hybrid DFT (HSE06) run on (100)-oriented HfNi2Si2 surface (P4/nmm, No. 129), 7.4 Å thick finished: density of electronic states g(E) within roughly 0.2 eV on either side of the Fermi level = 0.407 states/eV per atom
MACE-MPA-0 (machine-learned potential) run on Zr3Co2PdAl3 (P-62m, No. 189) finished: Hill shear modulus = 47.94 GPa, VRH-averaged elastic modulus E = 128.9 GPa, elastic stiffness coefficient c11 = 209.6 GPa, elastic stiffness coefficient c12 = 93.13 GPa, elastic stiffness coefficient c13 = 125.3 GPa, elastic stiffness coefficient c33 = 144.4 GPa
DFT (LDA) run on MgPb3Sn2Se6 (P3m1, No. 156), neutral lead on the selenium site (site 6 of 6), 36-atom host supercell finished: net μ_spin per cell = 0.001 Bohr magnetons, maximum site-projected spin moment = 0.000 Bohr magnetons
hybrid DFT (HSE06) run on (10-10)-oriented Sc3Pd2In3 surface (P-62m, No. 189), 6.4 Å thick finished: density of electronic states g(E) within roughly 0.2 eV on either side of the Fermi level = 0.632 states/eV per atom
DFT (r2SCAN) run on YbPt5 (P6/mmm, No. 191) (remark: doubtful: two programs disagree under PBEsol) finished: E_form = -0.70 eV/atom
r2SCAN+D3(BJ) run on ZrSnS4 (C2/c, No. 15), two-dimensional (2D) nanosheet, number of layers: 2 finished: electron affinity = 5.76 eV
hybrid DFT (HSE06) run on delafossite ScCuO2 (R-3m, No. 166) finished: cell length a = 3.223 Å, c = 17.05 Å [experiment: a = 3.216, c = 17.089 Å (diffraction)]
hybrid DFT (HSE06) run on CmCl3 (P63/m), (0001) surface, 10.3 Å film finished: magnetization M = 1.75 μB per atom